K4SnSb2F14 (P-1): theory against experiment

Volume. Calculations give 16.22 Å³/atom with r²SCAN. In the lab it is 16.50 Å³/atom (298 K, diffraction).